Calculated properties

With r²SCAN, we obtain for Be1 Cd2 Te3 in P3m1, trigonal (+2.4% biaxial strain in the (0001) plane) a lowest optical-branch frequency at the BZ center (negative for an imaginary mode) of 21.52 cm-1, an average electronic part of the relative permittivity of 7.311 and a long-wavelength index of refraction (isotropic average) of 2.704.

Calculations on F4 Na1 Sc1 in P4/mmm, tetragonal with PBEsol yield an εs of 14.

Calculations on Li1 Rb1 Se1 in P4/nmm, tetragonal with PBEsol yield a mean atomic volume of 26 Å3/atom.

With AK13, we obtain for Bi1 Lu2 O6 Y1 in R3, rhombohedral (on the lattice of Lu2BiSbO6) an average electronic part of the relative permittivity of 3.981, a long-wavelength index of refraction (isotropic average) of 1.995 and a linear birefringence (e-ray index minus o-ray index) of -0.046.

With HSE06, we obtain for PtCu2Al in Pmm2 a density of electronic states g(E) within roughly 0.2 eV on either side of the Fermi level of 0.267 states/eV per atom and an average band velocity magnitude at EF of 9.147 10⁵ m/s.

With PET-OMat-S (machine-learned potential), we obtain for As1 Cd1 Se1 Y1 in R3m, rhombohedral a lowest optical-branch frequency at the BZ center (negative for an imaginary mode) of 21.86 cm-1.

With LDA, we obtain for Na2AlGaS4 in I-4 an E_f of -1.2 eV/atom.

With PBEsol, we obtain for Ge8 Pb3 Sn1 in Pmm2, orthorhombic a lowest optical-branch frequency at the BZ center (negative for an imaginary mode) of 10.34 cm-1.

Calculations on In4 N1 P3 in Amm2, orthorhombic with SCAN+rVV10 (remark: doubtful: it includes the strain energy of another functional's geometry) yield an E_f of -0.1 eV/atom.

With PBE0, we obtain for 2H-YCuO2 in P6_3/mmc, hexagonal (+1.6% biaxial strain in the (10-10) plane, other dimensions held) a calculated min. direct gap of 4.883 eV.

With r²SCAN, we obtain for Sc3 Zr1 in Pm-3m, cubic (remark: doubtful) a total EPC strength λ of 0.963 and an electron mean free path at 300 K of 1.179 nm.

With LDA, we obtain for Ge1 Si1 V1 in P3_212, trigonal a mean atomic volume of 13 Å3/atom.

With HISS, we obtain for Se2 Zr1 in R-3m, rhombohedral a calculated bandgap of 1.2 eV. As measured, Se2 Zr1 (P-3m1) has a band gap of 1.12 eV (single crystal, optical absorption).

Calculations on V3Au2 in I4/mmm with PBEsol yield an E_f of -0.1 eV/atom.

Calculations on ordered CaZnS1.25Se0.75 in P3m1, trigonal with SCAN+rVV10 (remark: doubtful: it includes the strain energy of another functional's geometry) yield an E_f of -1.4 eV/atom.

Calculations on Al2 Fe1 Ir2 Pt1 Ti2 in P-4m2, tetragonal with PBEsol yield a mean atomic volume of 14 Å3/atom.

With r2SCAN+D3(BJ), we obtain for S4 V1 W1 in Amm2, orthorhombic a magnetic moment of 0.2 μB/atom.

Calculations on ordered In0.75Ga0.25Se0.5S0.5 in R3m, rhombohedral (+1.5% uniaxial strain along [11-20]) with r2SCAN-L yield a calculated min. direct gap of 0.878 eV.

Calculations on ordered Mg0.375Hg0.125Zn0.5S in P3m1, trigonal with r²SCAN (remark: doubtful) yield a lattice thermal conductivity κL along c at 300 K of 1.356 W m⁻¹ K⁻¹.

With r2SCAN-L, we obtain for Ga2 In1 N1 Sb2 in Cm, monoclinic a mean atomic volume of 24 Å3/atom.

With r2SCAN+SOC, we obtain for Cu4 Ga1 Y1 in Cmmm, orthorhombic an E_f of -0.3 eV/atom.

With PBEsol, we obtain for Ga2 Nb1 Zr3 in Fmm2, orthorhombic a S-wave velocity of the polycrystalline material of 3.152 km/s and a θD from elastic constants of 392.1 K.

Calculations on Bi1 Sc1 Se1 in I4/mmm, tetragonal with PBEsol yield a mean atomic volume of 24 Å3/atom.

With LDA, we obtain for Mg4Zn4S5Se3 in P3m1 an electron band mass of 0.18 mₑ.